At the MACE-MPA-0 (machine-learned potential) level, BiSb₃O₈ (C2, No. 5) shows a volume per atom of 13.8 Å³/atom.

According to r2SCAN+rVV10, Ba₂InO₃Cl (P4/nmm, No. 129) has a calculated lowest direct bandgap of 3.265 eV.

At the PET-MAD-S 1.6+D3(BJ) (machine-learned potential) level, β-GaS (P63/mmc) (+1.2% shear strain between [1-100] and [0001]) (remark: without LO-TO splitting) shows a highest-frequency Γ mode without LO–TO splitting of 365 cm^-1. In the lab, unstrained GaS (layered hexagonal, P63/mmc) shows a highest zone-centre phonon of 359 cm⁻¹ (Raman spectroscopy).

According to vdW-DF3-opt1, K₂AlH₅ (P4/mmm, No. 123) has a volume per atom of 14.9 Å³/atom.

According to CAM-B3LYP, Cd₃Hg₂SeTe₄ (I4̄m2, No. 119) has a calculated energy band gap of 2.86 eV.

According to PBEsol+SOC, HfFe₄Pd (F4̄3m, No. 216) (+6.75% shear, axes [110] and [001]) has a net magnetization of 1.41 μB per atom.

According to r²SCAN, lithium gallate (R3̄m, No. 166) has a volume per atom of 10.8 Å³/atom. When LiGaO2 (Pna21) is measured, the volume is 10.75 Å³/atom (diffraction).

At the LDA level, CsNaPdH₂ (I4mm, No. 107) ((001) plane strained biaxially by +1.5%) shows an elastic strain energy of 1.233 meV per atom and an average in-plane stress (σxx + σyy)/2 (tensile > 0) of 0.635 GPa.

According to r²SCAN, TiTa₂Nb₃ (P4/mmm, No. 123) (uniaxial [110] strain of -1.5%) has an a-axis length of 3.290 Å, a unit cell dimension c of 9.876 Å, a theoretical density of 10.70 g/cc, a mean nearest-neighbour (NN) spacing of 2.817 Å, a minimum distance from Nb to its nearest neighbors of 2.808 Å and a distance from niobium to the furthest atom in its first coordination sphere of 2.886 Å.

According to HSE, Y₃AlO (Pm3̄m, No. 221) has a volume per atom of 20.9 Å³/atom.

At the GGA-PBEsol level, PtCuAl (Imm2) shows a volume per atom of 13.4 Å³/atom.

According to LDA, SrCa2Sb2 (P-3m1) has a calculated energy band gap of 1.03 eV.

At the HSE level, wurtzite magnesium telluride shows a calculated energy band gap of 3.35 eV. When MgTe (P63mc) is measured, the band gap is 3.49 eV (β, wurtzite, direct).

According to DD-r2SCANH, zinc blende aluminum nitride (under 1.5 GPa pressure) has a calculated energy band gap of 5.48 eV. Experimentally, AlN (zincblende, F-43m) at ambient pressure has a band gap of 5.34 eV.

According to LDA, SbN₉ (R3̄, No. 148) has a calculated lowest direct bandgap of 2.741 eV.

According to HSE, Nb₈Hf (I4/mmm, No. 139) (constrained to the Nb₈V lattice) has a N(E) within ~0.2 eV of EF of 1.092 states/eV per atom.

At the r²SCAN level, Ge₃Si₆C (Cm, No. 8) (uniaxial [001] strain of -1.5%) shows a volume per atom of 18.6 Å³/atom.

At the r2SCAN+D3(BJ)-ATM level, Mo₃S₅Se (P3m1, No. 156) shows an effective mass of electrons of 0.62 m_e.

According to r²SCAN, MgGeP2 (I-42d) has a G_VRH of 35.73 GPa, an E_VRH of 92.04 GPa, an elastic tensor component C11 of 113.8 GPa, an elastic tensor component C12 of 51.46 GPa and an elastic tensor component C13 of 59.03 GPa.

According to r²SCAN, RbMgAuS2 (Cmme) has a softest optical mode frequency at q = 0 (negative if unstable) of 21.44 cm^-1, an average high-frequency dielectric constant of 4.307 and a mean long-wavelength refractive index of 2.075.

At the optB86b-vdW level, LaLuSeS (Cm, No. 8) shows a N(E) within ~0.4 eV of EF of 0.472 states/eV per atom.

According to MS1, RbAu3S2 (P-3m1) has a formation energy of -0.48 eV atom⁻¹.

At the r²SCAN level, Sn2Si2CGe3 (Amm2) (at 6 GPa) shows a N(E) within ~0.2 eV of EF of 0.107 states/eV per atom.

According to HSE, Zr₂AlB₆ (R3̄m, No. 166) (remark: doubtful: it includes the strain energy of another functional's geometry) has a ZrB₂–AlB₂ mixing energy (P6/mmm endmembers as reference) of 62.91 meV per atom.